rev-vdW-DF2 predicts that triclinic C$_{6}$H$_{14}$F$_{2}$N$_{2}$O$_{10}$Sn$_{2}$ (P$\bar{1}$) (remark: doubtful) has an orientationally averaged effective hole mass (harmonic average) of 2.720 m_0. HSE06 predicts that rhombohedral Sn$_{2}$Ge$_{3}$Te$_{5}$ (R$\bar{3}$m) has a computed band gap of 0.23 eV. GFN1-xTB (tight binding) predicts that monoclinic NbWSe$_{5}$ (P2$_{1}$/m) (+1.6% isotropic strain within the (100) plane) has a mean density of states in a window of roughly ±0.4 eV centred on E$_{F}$ of 0.463 states/eV per atom, a strain-induced change in total energy of 4.281 meV atom⁻¹ and an avg. in-plane stress (+ = tension) of 2.169 GPa. r2SCAN-L predicts that La2Ir3Pd4 (Fmmm) has a mean density of states in a window of roughly ±0.2 eV centred on E$_{F}$ of 0.860 states/eV per atom. PBEsol gives trigonal LaAlSi$_{2}$ (P$\bar{3}$m1) a computed band gap of 0.00 eV. HLE16 predicts that orthorhombic BaBiCuS$_{3}$ (Cmcm) has an orientationally averaged effective hole mass (harmonic average) of 3.348 m_0. r2SCAN gives Ga7N2P5 (I-4m2) (+2.25% uniaxial strain along [001]) an effective mass of electrons of 0.11 m_0. evGW0@r2SCAN predicts that cubic BaGeBr$_{6}$ (Fm$\bar{3}$m) has a computed direct gap E$_{g}$,dir of 3.601 eV. MACE-MPA-0 (machine-learned potential) predicts that rhombohedral V$_{4}$Nb (R$\bar{3}$m) (remark: without LO-TO splitting) has a highest optical phonon frequency at Γ of 247 cm⁻¹. MACE-MPA-0 (machine-learned potential) predicts that tetragonal Ir$_{3}$Rh (I4/mmm) has an E$_{f}$ of -0.01 eV atom⁻¹. AM05 predicts that tetragonal La$_{2}$Fe$_{2}$O$_{3}$S$_{2}$ (I4/mmm) (nonmagnetic calculation) (remark: doubtful: it includes the strain energy of another functional's geometry) has a ΔE relative to the FM-initialized calculation of 396.8 meV per Fe atom. CHGNet 0.3.0 (machine-learned potential) predicts that monoclinic Mg$_{2}$Ni$_{10}$As$_{3}$P (C2) (-1.5% isotropic strain within the (010) plane) has a strain-induced change in total energy of 1.549 meV atom⁻¹ and an avg. in-plane stress (+ = tension) of -0.914 GPa. HSE06 predicts that triclinic La$_{6}$FeCoC$_{8}$ (P$\bar{1}$) has a mean atomic volume of 16.9 Å3/atom. r2SCAN gives monoclinic MgZnO$_{2}$ (Cm) (+1.6% isotropic strain within the (001) plane) a longest Zn–neighbour distance in the first coordination sphere of 2.006 Å and a strain perpendicular to the (001) plane of -1.770 %. PET-OMat-S (machine-learned potential) gives tetragonal FePtNi$_{2}$ (P4/mmm) (remark: without LO-TO splitting) a highest optical phonon frequency at Γ of 238 cm⁻¹. r2SCAN predicts that trigonal ScAl$_{6}$BSb$_{8}$ (P3m1) has a mean atomic volume of 28.8 Å3/atom. r2SCAN+D3(BJ) gives monoclinic Zr$_{5}$S$_{4}$Se$_{6}$ (C2/m) a mean bond length between the Zr site and its 6 nearest neighbours of 2.639 Å. LDA predicts that Mg2Zn4SeTe5 (P3m1) has a computed band gap of 0.73 eV. PBEsol predicts that orthorhombic CoCu$_{3}$Ni$_{3}$ (Imm2) has a mean atomic volume of 10.8 Å3/atom. r2SCAN predicts that KO (Cmce) (remark: doubtful) has an orientationally averaged effective hole mass (harmonic average) of 4.016 m_0. revPBE0 gives triclinic C$_{4}$H$_{24}$Cl$_{2}$N$_{8}$NiO$_{8}$Se$_{4}$ (P$\bar{1}$) (lattice fixed to that of C$_{4}$H$_{24}$Cl$_{2}$N$_{8}$NiO$_{8}$S$_{4}$) a computed band gap of 4.87 eV. PET-MAD-S 1.6 (machine-learned potential) predicts that cubic Sc$_{2}$Rh$_{6}$B (Fm$\bar{3}$m) has a min. optical phonon freq. at Γ (imag. as negative) of 105.4 cm⁻¹. HSE06 predicts that Ca2AlTaO6 (Fm-3m) (on the lattice of Sr2AlTaO6) has a computed band gap of 5.13 eV. evGW0@r2SCAN gives orthorhombic Cs$_{2}$AuAs (Cmcm) (lattice fixed to that of Cs$_{2}$AuSb) a computed direct gap E$_{g}$,dir of 1.417 eV. PBEsol gives monoclinic In$_{2}$Al$_{6}$N$_{4}$Sb$_{3}$As (Cm) a mean atomic volume of 19.9 Å3/atom. AM05 gives tetragonal La$_{2}$Ni$_{3}$MnPb$_{4}$ (P$\bar{4}$m2) (remark: not the ground state; doubtful) a spin polarization near the Fermi level of -6.31 %. rSCAN gives orthorhombic Pt$_{2}$Ag (Cmcm) (remark: doubtful: it includes the strain energy of another functional's geometry) an E$_{f}$ of 0.02 eV atom⁻¹. When unstrained Bi (R-3m) is measured, the volume is 35.07 Å³/atom (78 K, diffraction). r2SCAN gives rhombohedral Bi (R-3m) (-1% biaxial strain in the (10-10) plane) a mean atomic volume of 36.2 Å3/atom. r2SCAN gives Ni3AgIn4 (Im-3m) an a of 6.390 Å, a mass density of 9.460 g cm⁻³, an avg. NN distance r$_{NN}$ of 2.767 Å, a shortest bond length from Ag to its first coordination sphere of 2.767 Å and a longest Ag–neighbour distance in the first coordination sphere of 2.767 Å. PBEsol gives tetragonal Ca$_{2}$Au$_{4}$GaGe$_{3}$ (P$\bar{4}$m2) (lattice fixed to that of Ba$_{2}$Au$_{4}$GaGe$_{3}$) a computed band gap of 0.00 eV. PBEsol gives monoclinic TaTi$_{2}$S$_{2}$Se$_{4}$ (Cm) (remark: doubtful: it includes the strain energy of another functional's geometry) an E$_{f}$ of -1.15 eV atom⁻¹. r2SCAN-L predicts that trigonal Mo$_{4}$SnS$_{6}$Se$_{4}$ (P3m1) (at a pressure of 0.5 GPa) has a mean density of states in a window of roughly ±0.4 eV centred on E$_{F}$ of 0.496 states/eV per atom.